crystal	symmetry	system	method	remark	result	lab value
Hf3GeO8	P-43m	-	r2SCAN	-	average volume per atom 10.6 Å³/atom	-
Ti3Co2Ni2Si5	Pmm2	+3% biaxial strain in the (001) plane	MACE-MPA-0 (machine-learned potential)	-	strain energy Es 14.40 meV atom⁻¹; average in-plane stress (tensile positive) 5.551 GPa	-
cubic BaZrO3	Pm-3m	-	GLLB-SC	-	electron effective mass 0.58 m0	-
AuScCl4	C2/m	at p = 3 GPa	PBE+D3(BJ)	-	lowest ω_opt(Γ) (< 0 if imaginary) -65.82 1/cm	-
Pd2FeNiO4	C2/m	-	PBE	-	net spin moment 0.23 μB per atom	-
CrIn2O4	Fd-3m	-	r2SCAN	not the ground state	net spin moment 0.00 μB per atom	-
LuRu3B2	P6/mmm	-	PET-OMat-S (machine-learned potential)	-	average volume per atom 13.0 Å³/atom	volume = 12.88 Å³/atom (diffraction)
Na6S5O	P31m	-1% biaxial strain parallel to (0001)	PBEsol	-	average volume per atom 20.4 Å³/atom	-